DFT results

Formula	Space group	System	experiment	Functional	Remark	Result
MgCd<sub>3</sub>S<sub>4</sub>	P-43m	-	-	the study of doping limits (r²SCAN+rVV10, against HSE06's band edges)	-	n-type doping limit below the conduction-band bottom -0.56 eV; p-type doping limit above the valence-band top 0.20 eV; higher doping limit 0.20 eV
YSc<sub>7</sub>In<sub>24</sub>S<sub>48</sub>	R3	-	-	r²SCANh	-	magnetic moment 0.00 μB/atom
CaBi<sub>6</sub>O<sub>4</sub>(PO<sub>4</sub>)<sub>4</sub>	P-1	-	-	r2SCAN	-	bulk modulus 69 GPa
CdBe<sub>4</sub>Te<sub>5</sub>	I-4m2	(1110) facet	-	the study of adsorption in HSE06 (starting from r²SCAN+rVV10's structures)	at this coverage	adsorption energy of H by HSE06 1.35 eV
La<sub>4</sub>Ir<sub>6</sub>O<sub>19</sub>	I23	(110) facet	-	r2SCAN	-	surface energy 1.35 J/m2
Pr<sub>2</sub>Pd<sub>2</sub>Cd	P4/mbm	-	-	r2SCAN	-	density 8.37 g/cm³; energy above competing phases -10 meV/atom; states at Fermi level 0.60 per eV per atom
Ag2BeSnSeS3	Cm	-	-	r²SCAN+rVV10	-	shear modulus 20 GPa; Young's modulus 55 GPa
orthorhombic Ag1 N1 Zr3	Cmcm	-	-	r2SCAN	-	volume 17.7 Å³/atom
Mg<sub>2</sub>CdS<sub>3</sub>	Cmc2<sub>1</sub>	-	-	HSE06	-	calculated least direct gap 3.75 eV; calculated band gap with spin-orbit coupling 3.73 eV
antiperovskite MgCo<sub>3</sub>C	-	-	-	r2SCAN	-	density 6.62 g/cm³; energy above competing phases 53 meV/atom; cohesive energy 4.65 eV/atom; states at Fermi level 0.38 per eV per atom
Fe<sub>8</sub>Co	I4/mmm	(101) facet	-	r2SCAN	-	surface energy 2.62 J/m2
Tm<sub>4</sub>AsS<sub>3</sub>	Pm-3m	-	-	r²SCAN+rVV10	-	surface energy of the lowest termination of the easiest face 0.89 J/m²
LuGaO<sub>3</sub>	P6<sub>3</sub>cm	(11-20) facet	-	r²SCAN+rVV10	-	semilocal electron affinity 3.02 eV; semilocal ionisation energy 6.36 eV
Hf3TaFe8	P3m1	-	-	r2SCAN	-	volume 14.3 Å³/atom
1T-chromium ditelluride	-	scheme: MBD-FI, parts: layers	-	HSE06+TS (on r²SCAN+rVV10's structures)	-	exfoliation energy in HSE06+TS 29.27 meV/Å²
Hf<sub>2</sub>Zr<sub>3</sub>N<sub>4</sub>	C2/m	(301) facet	-	r2SCAN	-	surface energy 1.68 J/m2
Sr2Au3Zn5	Ibam	-	-	r2SCAN	-	shear modulus 16 GPa; Young's modulus 45 GPa
Cd<sub>2</sub>SnGeP<sub>4</sub>	I-4	(102) facet	-	r²SCAN+rVV10	-	surface energy 0.87 J/m2
Zn3(AsO4)2	P21/c	-	-	DD-RSH-CAM with spin-orbit coupling	-	calculated band gap 6.71 eV
LaIrCu	Pnma	-	-	r2SCAN	-	spin polarisation of the current, negative for the minority spin 0.00 %; lowest plasma frequency of any direction 2.28 eV; highest plasma frequency of any direction 2.77 eV; resistivity times mean free path 30.8 10⁻¹⁶ Ω m²; resistivity times mean free path, along the best axis 30.0 10⁻¹⁶ Ω m²; resistivity times mean free path, along the worst axis 32.5 10⁻¹⁶ Ω m²
monoclinic lanthanum tantalate	-	nickel interstitial defect	-	r²SCAN, against HSE06's band edges	-	defect's donor level, below the conduction-band bottom 1.15 eV; defect's deepest level, from the nearer band edge 2.04 eV
xenotime YPO4	I41/amd	-	optical gap = 8.55 eV (powder, 7 K, exciton peak in VUV luminescence excitation spectrum)	HSE06	-	calculated least direct gap 8.10 eV
nickel germanide (NiGe)	Pm-3m	-	NiGe (Pnma): volume = 13.40 Å³/atom (diffraction)	r2SCAN	-	volume 12.6 Å³/atom
hcp cobalt	-	(0001) facet	-	r2SCAN	-	adsorption energy of whole CO2 in r2SCAN -0.07 eV